Calculations on cubic VNb3N4 (Pm-3m, no. 221) with WC yield an electronic DOS in a window of about ±0.2 eV centered on the Fermi energy of 0.573 states/eV per atom and a maximum local spin moment of 1.143 μB.

With PBEsol, we obtain for trigonal NiSc5N6 (P-3m1, no. 164) an E_f of -1.65 eV/atom.

With rSCAN, we obtain for HfO2 (P42/nmc) (-1% biaxial strain in the (001) plane) an average volume per atom of 10.7 Å³/atom. In experiments on unstrained HfO2 (P21/c), the volume is 11.53 Å³/atom (diffraction).

Calculations on anatase (TiO2) with WC (remark: doubtful: it includes the strain energy of another functional's geometry) yield a relative energy E_rel (reference: Pbca structure) of -6.56 meV atom⁻¹.